Computed values

formula, space group, case, functional, remark, result, experiment
BAlNP, R3m, -, DFT (PBEsol), -, formation energy -0.82 eV/atom, -
Sn2GeSiO8, C2, -, mBJ, doubtful, hole mass (harmonic mean over directions) 7.672 m_e, -
W2Mo3, C2/m, -, DFT (PBE), -, volume 15.9 Å³/atom, -
Li8ZrO6, R-3, pressurized to 9 GPa, HSE06@PBE, -, calculated band gap 7.13 eV, -
ZrTiS4, P-4m2, -, DFT (PBE), -, formation energy -1.31 eV/atom, -
Ti8CN7, Cmmm, "+3% biaxial strain in the (001) plane, other dimensions held", DFT (PBEsol), -, calculated band gap 0.00 eV, -
W4S5Se3, Pm, +1% biaxial strain in the (001) plane, GFN1-xTB (tight binding), doubtful: it relaxed to a cell whose proportions differ from the given one's by over 8%, mean electron effective mass 0.68 m_e, -
Cr2WVN4, P3m1, -, PW91, doubtful: it includes the strain energy of another functional's geometry, formation energy -0.83 eV/atom, -
cubic BaFeO3, Pm-3m, "spin-polarized, FM", DFT (PBE), -, formation energy -1.90 eV/atom, -
alpha-W, -, -, DFT (r2SCAN), -, density of states within about 0.2 eV of the Fermi level 0.385 states/eV per atom; mean Fermi velocity 8.419 10⁵ m/s, -
chalcopyrite AgAlTe2, -, (001)-plane biaxial strain: +1.6%, rev-vdW-DF2, -, volume 31.5 Å³/atom, unstrained AgAlTe2 (I-42d): volume = 29.31 Å³/atom (diffraction)
MnFePtCo, Pmmm, "(100) plane strained biaxially by +1%, remaining dimensions unchanged", DFT (PBE), doubtful, "density of states within about 0.4 eV of the Fermi level 1.163 states/eV per atom; largest spin moment on one atom 3.130 μB; energy relative to the unstrained cell 1.925 meV/atom; mean in-plane stress, positive in tension 2.409 GPa", -
In2GaAlO6, R3, -, RPBE, -, volume 11.4 Å³/atom, -
LiFeP, P4/nmm, -1.5% axial strain in the [001] direction, DFT (r2SCAN), -, mean transverse strain 0.279 %, -
Mg2Zn3O5, R3m, -1% axial strain in the [0001] direction, DFT (PBE), -, mean transverse strain 0.282 %, -
HgZn4S5, R3m, -, DFT (PBEsol), -, mean electron effective mass 0.13 m_e, -
AlCrO3, R3c, -, DFT (PBE), -, formation energy -2.44 eV/atom, -
MoSeTe, -, 2D form, Stillinger-Weber (force field), without LO-TO splitting, highest zone-center phonon frequency 378 cm-1, -
cubic spinel ZnAl2S4, -, +1.6% axial strain in the [110] direction, HSE06@PBE, -, calculated smallest direct gap 3.252 eV, -
cubic NbC, -, -, DFT (PBEsol), -, volume 11.0 Å³/atom, volume = 11.16 Å³/atom (diffraction)
In5AlP6, P-4m2, -, hybrid DFT (HSE06), -, calculated band gap 1.84 eV, -
GeSiCSn, Cm, -, DFT (r2SCAN), -, shortest distance from Ge to its first shell of neighbours 2.431 Å; longest distance from Ge to its first shell of neighbours 3.124 Å, -
CsCl-type CsAu, Pm-3m, -, DFT-LDA, -, Poisson's ratio (Hill average) 0.313; longitudinal speed of sound in a polycrystal 2.007 km/s; transverse speed of sound in a polycrystal 1.048 km/s; elastic Debye temperature 109.0 K, "Debye temperature = 72 K (CsCl type, from Moessbauer data, at 1 bar, Au-197 Moessbauer)"
Pb2GaNbO6, P4/mmm, -, HSE06@PBE, -, calculated band gap 2.83 eV, -